Compound	Space group	Functional	Remark	Result	experiment
Sc4InC2As	P-6m2, no. 187	r2SCAN	-	optical absorption per unit volume of a small spherical particle in water between 400 and 700 nm 22 μm²/μm³; optical absorption per unit volume of a small spherical particle in water between 700 and 1350 nm 5.8 μm²/μm³	-
CuFe5O8	F-43m, no. 216	HSE06	-	computed band gap 0.79 eV	-
Ca5As3	P6_3/mcm, no. 193	r2SCAN+rVV10	-	cell volume per atom 26.0 Å³/atom	-
C8H14ClN3O4	P-1	r2SCAN+rVV10 shifted to the HSE06 gap	-	refractive index n (λ → ∞) 1.64; ion-clamped dielectric constant 2.70; refractive index at 589 nm 1.67; optical anisotropy Δn in the long-wavelength limit 0.194; birefringence at a wavelength of 589 nm 0.213; Abbe value 41	-
EuMnOS	P6_3mc, no. 186	r2SCAN+U	-	Weiss constant θ -259 K	-
YbAg2	Imma	r2SCAN	-	cell volume per atom 22.3 Å³/atom	volume = 22.93 Å³/atom (diffraction)
K3Tl3PbO8	R-3m, no. 166	r2SCAN	-	mean atoms-in-molecules (AIM) charge on K 0.84 e; mean atoms-in-molecules (AIM) charge on Tl 1.54 e; mean atoms-in-molecules (AIM) charge on Pb 2.01 e; mean atoms-in-molecules (AIM) charge on O -1.14 e	-
Tl3Er2TmTe6	C2/m, no. 12	HSE06	4f levels left out	computed band gap 0.96 eV	-